Computed values

When a 2D slab of Br2 Pt1 Sb2 Zr1 [Pm] (1 layer) is calculated with rVV10 (remark: doubtful: the cells may differ in a second way, such as a distortion that only some of them made, so their differences needn't come from the stated change), the avg. NN distance r_NN is 2.719 angstrom, the thickness between the outermost atoms is 4.920 angstrom, the cell length a is 3.591 angstrom and the unit-cell parameter b is 6.156 angstrom.
We ran PBE+D3(BJ) on Ga3 In1 Se4 [Cm] and found that its conduction-band effective mass is 0.09 m0.
We ran PBE on Ge5 Sn3 [P3m1] and found that its cell length a is 4.307 angstrom and its lattice constant c is 28.26 angstrom.
When the (11-20) surface of In3AlP4 [P3m1] (4.1 Å film) is calculated with HSE06@PBE, the calculated min. direct gap is 2.779 eV. In the lab, In3AlP4 (alloy, P63mc) shows a band gap of 2.05 eV (nanostructure, 300 K, cathodoluminescence).
When Bi at the Sb position in As1 Ga3 P1 Sb1 [P3m1] (1 in 4) is calculated with PET-MAD-S 1.6 (machine-learned potential), the substitution energy is 0.65 eV.
When the (001) surface of CsI [Fm-3m] (3.8 Å film) is calculated with LDA, the surface energy γ is 0.16 J/m^2.
We ran LDA on the (101) surface of LaMn2Ge2 [I4/mmm] (11.3 Å film) and found that its vacuum work function is 4.73 eV.
When Cu at the Co position (site 1 of 2) in Co3 Fe4 Ni1 [P4/mmm] (16.7% Cu) is calculated with PBE, the cell length a is 2.880 angstrom, the lattice constant c is 11.15 angstrom, the mean dopant-site bond length (CN = 8) is 2.486 angstrom and the relative change in volume per atom is 0.480 %.
We ran PBE on a sheet of GeCr2SiSe6 and found that its EA is 4.73 eV.
When the (11-20) surface of Pb2SeTe [R-3m] (4.4 Å film) is calculated with PBE, the E_vac − E_VBM is 4.64 eV.
We ran rev-vdW-DF2 on Ta1 Te4 W1 [P6̄m2] (under -3% of biaxial strain in the (0001) plane) (remark: doubtful) and found that its density of states N(E) averaged over approximately E_F ± 0.4 eV is 0.508 states/eV per atom.
When the (11-20) surface of LaHg2 [P6/mmm] (7.5 Å film) is calculated with r2SCAN+D4, the density of states N(E) averaged over approximately E_F ± 0.2 eV is 0.840 states/eV per atom.
When a 2D slab of Cl1 I1 Ni1 O8 [R3] (1 layer) is calculated with r²SCAN (remark: doubtful: it includes the strain energy of another functional's geometry), the formation energy per atom is -0.18 eV/atom.
We ran HSE06 on P at the S position (site 1 of 2) in Mg4 S2 Se1 Te1 [Imma] (1 in 8) and found that its calculated widest gap in the density of states around E_F is 1.057 eV and its calculated occupied-unoccupied gap is 0.000 eV.
We ran LDA on cadmium(II) telluride (remark: doubtful) and found that its total (electronic + ionic) dielectric constant is 12.7. In experiments on CdTe (F-43m), the static permittivity is 10.6.
We ran PBEsol on a (001)-oriented surface of rock-salt scandium monophosphide (10.6 Å film) and found that its vacuum work function is 4.42 eV.